Calculated properties

According to HSE06+D3, BiS$_{2}$ (C2/m, #12) has a calculated smallest valence-to-conduction band gap at the same k-point of 1.955 eV.
According to CAM-B3LYP, C10H22 (P-1) (at 1.5 GPa) has a calculated E$_{gap}$ of 11.42 eV.
At the optB86b-vdW level, InHf$_{3}$ (P6$_{3}$/mmc, #194) shows a volume per atom of 21.3 Å3/atom.
According to PBEsol+DMFT, GaAlMn$_{2}$N (P4/mmm, #123) (on the lattice of Mn2RuGaN) has a largest local d moment surviving at long times in the paramagnet of 1.733 μ_B, a largest instantaneous d-shell magnetic moment of 2.519 μ_B and a quasiparticle mass enhancement factor m*/m$_{b}$ of 3.703.
At the PET-MAD-S 1.6 (machine-learned potential) level, SnGa$_{4}$Sb$_{2}$Te (Cm, #8) shows a Hill shear modulus of 22.66 GPa, an E$_{Hill}$ of 57.40 GPa, a highest Gamma-point phonon wavenumber of the calculated cell of 236.7 1/cm, an E − E(I$\bar{4}$2m ordering) of 36.35 meV/atom, a Voigt-Reuss-Hill Poisson ratio ν$_{VRH}$ of 0.267 and a v$_{L}$ (polycrystal) of 3.647 km s⁻¹.
According to r2SCAN, ordered In$_{0.75}$Al$_{0.25}$P$_{0.5}$Sb$_{0.5}$ (Cm, #8) has an E$_{form}$ of -0.32 eV atom⁻¹.
At the PBEsol level, Bi3RuTi2O9 (P-3m1) shows an E$_{form}$ of -1.71 eV atom⁻¹.
According to PBEsol+SOC, CoRuSc$_{4}$ (P4/mmm, #123) has a calculated E$_{gap}$ of 0.00 eV.
According to PBEsol, Zn$_{2}$CaO$_{3}$ (P3m1, #156) (remark: doubtful) has an average ε$_{∞}$ of 4.572 and an isotropically averaged refractive index n(λ → ∞) of 2.138.
At the SevenNet-0 (machine-learned potential) level, Ba2CaRuSe6 (I4/m) (+2.4% biaxial strain in the (001) plane, other dimensions held) shows a ΔE vs. the undeformed cell of 11.11 meV/atom and an average in-plane stress (σ$_{xx}$ + σ$_{yy}$)/2 (tensile > 0) of 2.477 GPa.
According to HSE06, Ag$_{2}$Se (P$\bar{3}$m1, #164) has a calculated E$_{gap}$ of 0.00 eV. Experimentally, Ag2Se (P212121) has a band gap of 0.2 eV (polycrystal).
At the GW (G0W0 from HSE06) level, In6MoO12 (R-3) shows a calculated E$_{gap}$ of 3.85 eV.
According to MACE-MPA-0 (machine-learned potential), Nb$_{4}$B$_{2}$PtSe (P$\bar{6}$m2, #187) (remark: without LO-TO splitting) has an ω$_{max}$(Γ) of 444 1/cm.
According to HSE06+D3(BJ), Se (C222$_{1}$, #20) (-0.5% uniaxial strain along [100]) has a calculated smallest valence-to-conduction band gap at the same k-point of 2.041 eV. Experiment gives unstrained Se (P3221) a smallest direct gap of 1.95 eV (at an unstated temperature).
At the TASK level, TaSrNO$_{2}$ (Pmc2$_{1}$, #26) (-1% uniaxial strain along [010]) shows a calculated smallest valence-to-conduction band gap at the same k-point of 2.074 eV. As measured, unstrained TaSrNO2 (perovskite, I4/mcm) has an optical gap of 2.1 eV (powder, 298 K, diffuse reflectance onset).
According to HSE06+D3(BJ), CS2 (C2/c) has a volume per atom of 26.3 Å3/atom.
According to r2SCAN, L21 AlCo$_{2}$Nb (at 8 GPa) has a total magnetic moment per atom of 0.50 μ_B/atom. Experiment gives AlCo2Nb (Fm-3m) at ambient pressure a saturation moment per atom of 0.3375 μB.
According to PBEsol, La4RhAg2In (R-3m) has an E$_{form}$ of -0.43 eV atom⁻¹.
According to PBEsol, Cu$_{7}$Ir (P4/mmm, #123) has a density of states within about 0.2 eV of the Fermi energy of 0.478 states/eV per atom.
According to PBEsol, Hf2V3Os (R-3m) (remark: doubtful: two programs disagree under PBEsol) has a refractive index at a wavelength of 589 nm of 3.171, an Im(ñ) at 589 nm of 4.132 and an Im(ñ) at 193 nm of 2.243.
According to rev-vdW-DF2, ZrSnBr$_{6}$ (C2/m, #12) (remark: doubtful) has a hole effective mass m$_{h}$* harmonically averaged over directions of 0.444 m0.
At the r2SCAN level, Pb5CdSeTe5 (P3m1) (-1.6% biaxial strain in the (0001) plane) shows a calculated smallest valence-to-conduction band gap at the same k-point of 1.041 eV.
According to HSE03, Ta5Rh (Cmmm) (+3% uniaxial strain along [100], other dimensions held) has a calculated E$_{gap}$ of 0.00 eV.
According to WC, TaZr$_{3}$C$_{2}$N$_{2}$ (R$\bar{3}$m, #166) (+2% biaxial strain in the (0001) plane) has a density of states within about 0.2 eV of the Fermi energy of 0.310 states/eV per atom.
According to PBEsol, VCu3 (Pm-3m) has a total magnetic moment per atom of 0.74 μ_B/atom.
According to GLLB-SC, AuYOS (Cmme, #67) (+1% biaxial strain in the (001) plane) has a hole effective mass m$_{h}$* harmonically averaged over directions of 0.415 m0.
According to HSE06, MnCdS$_{2}$ (Cm, #8) (+1% biaxial strain in the (100) plane) has a total magnetic moment per atom of 0.00 μ_B/atom.
At the r2SCAN level, K3Ba6SbP2O3 (C2/m) shows an electron band mass of 0.26 m0.
At the PBEsol level, ZrO2 (P42/nmc) (+2.25% shear strain between [100] and [001]) shows a ΔE vs. the undeformed cell of 0.565 meV/atom and a shear stress σ$_{s}$ of 0.734 GPa.
According to r2SCAN, MgIn2Se2S2 (C2) has a Debye temperature from elastic constants of 222.3 K.
According to HSE06, ordered Ta$_{0.5}$Nb$_{0.5}$Mo$_{6}$ (R$\bar{3}$, #148) has a density of states within about 0.4 eV of the Fermi energy of 0.412 states/eV per atom.
According to rMS-RPBEl, NaBrF2 (R-3m) has a median energy of optical transitions of 8.623 eV.